Simulation summary

When BiNaS2 in R-3m is calculated with r²SCAN, the a-axis length is 4.044 Å and the cell parameter along the c axis is 20.25 Å.
When a bromine dopant on a sulfur site in β-NaS in P63/mmc (1 in 16) is calculated with GGA-PBE, the a-axis length is 4.507 Å, the cell parameter along the c axis is 10.59 Å, the ⟨d_NN⟩ at the dopant site is 2.912 Å and the change in cell volume per atom is 2.162 %.
When Ga substituting for Ru in K2RuMoO6 in P4/mmm (1 in 4) is calculated with GGA-PBE, the a-axis length is 3.928 Å, the cell parameter along the c axis is 7.897 Å, the mean distance between the dopant and its 6 nearest neighbours is 2.025 Å and the change in cell volume per atom is 0.227 %.
We ran GGA-PBEsol on Cd substituting for Ga (site 1 of 4) in Ga4Al2P5As in Pmm2 (12.5% Cd) and found that its a-axis length is 3.885 Å, its b-axis length is 3.882 Å, its cell parameter along the c axis is 16.67 Å, its mean distance between the dopant and its 4 nearest neighbours is 2.506 Å and its change in cell volume per atom is 1.562 %.
We ran GGA-PBEsol on ZrAs2 in Pnma and found that its a-axis length is 6.760 Å, its b-axis length is 3.663 Å, its cell parameter along the c axis is 9.009 Å, its crystallographic density D_x is 7.177 g/cm³, its average nearest-neighbor distance ⟨d_NN⟩ is 2.708 Å and its closest atom–atom distance is 2.576 Å. As measured, it has a = 6.801, b = 3.689, c = 9.027 Å (diffraction, on the paper's own axes).
We ran GGA-PBE on a bismuth dopant on a germanium site (site 3 of 4) in Si2CGe in Cm (1 in 8) and found that its a-axis length is 13.58 Å, its b-axis length is 3.377 Å, its cell parameter along the c axis is 12.31 Å, its mean distance between the dopant and its 4 nearest neighbours is 2.711 Å and its change in cell volume per atom is 1.325 %.
When ordered Hf0.5Ti0.5N in C2 is calculated with GGA-PBEsol, the a-axis length is 5.356 Å, the b-axis length is 9.277 Å, the cell parameter along the c axis is 5.351 Å and the conventional unit-cell parameter β is 109.4 degrees.
We ran r²SCAN on an iridium dopant on a platinum site in Ni4Pd2PtFe in P4mm (1 in 4) and found that its a-axis length is 3.719 Å, its cell parameter along the c axis is 7.244 Å, its mean distance between the dopant and its 12 nearest neighbours is 2.622 Å and its change in cell volume per atom is -0.157 %.
We ran r²SCAN on Al2InScO6 in R3 and found that its a-axis length is 5.057 Å and its cell parameter along the c axis is 13.95 Å.
We ran GGA-PBE on a (0001)-cut slab of Ag (about 7 Å thick) and found that its a-axis length is 2.913 Å, its average nearest-neighbor distance ⟨d_NN⟩ is 2.913 Å and its thickness excluding van der Waals radii is 4.790 Å.
When BiSnSbSe4 in R3m is calculated with rVV10, the a-axis length is 4.216 Å, the cell parameter along the c axis is 39.44 Å, the crystallographic density D_x is 6.279 g/cm³, the average nearest-neighbor distance ⟨d_NN⟩ is 2.946 Å and the mean interlayer d-spacing is 13.15 Å.
When a vanadium dopant on a tungsten site in ordered W0.5Mo0.5Te2 in P-6m2 (1 in 4) is calculated with rev-vdW-DF2, the a-axis length is 3.545 Å, the cell parameter along the c axis is 13.96 Å, the mean distance between the dopant and its 6 nearest neighbours is 2.691 Å and the change in cell volume per atom is -0.412 %.
We ran GGA-PBEsol on a gallium dopant on a lithium site in Sn5Li2 in P4/mbm (1 in 8) and found that its a-axis length is 10.26 Å, its cell parameter along the c axis is 3.076 Å, its mean distance between the dopant and its 12 nearest neighbours is 3.116 Å and its change in cell volume per atom is 0.909 %.
We ran GGA-PBEsol on Sn6CuAu5 in C2/m and found that its a-axis length is 13.15 Å, its b-axis length is 4.314 Å and its cell parameter along the c axis is 9.205 Å.
We ran DFT-LDA on AlLiC2O6 in R-3 and found that its a-axis length is 4.493 Å and its cell parameter along the c axis is 14.22 Å.
We ran r²SCAN on a chlorine dopant on a nitrogen site (next to 2 Hf and 4 Zr) in ordered Hf0.25Zr0.75N in Imm2 (12.5% Cl) and found that its a-axis length is 3.227 Å, its b-axis length is 11.27 Å, its cell parameter along the c axis is 5.576 Å, its mean distance between the dopant and its 6 nearest neighbours is 2.489 Å and its change in cell volume per atom is 6.071 %.